Sn2Si2CGe3 (R3m) was studied in PBEsol, where its volume equals 21.8 Å³/atom.
Within PBE, rock-salt ZrN (Fm-3m, #225) (+3% uniaxial strain along [001]) is found to have a volume of 12.4 Å³/atom. As measured, unstrained ZrN (Fm-3m) has a volume of 11.99 Å³/atom (diffraction).
orthorhombic In2GaN3 (Imm2, #44) was studied in GFN1-xTB (tight binding), where its volume equals 15.6 Å³/atom.
Ti4CN3 (R-3m) (-3% biaxial strain in the (0001) plane) was studied in PET-OMAD-S (machine-learned potential), where its volume equals 9.1 Å³/atom.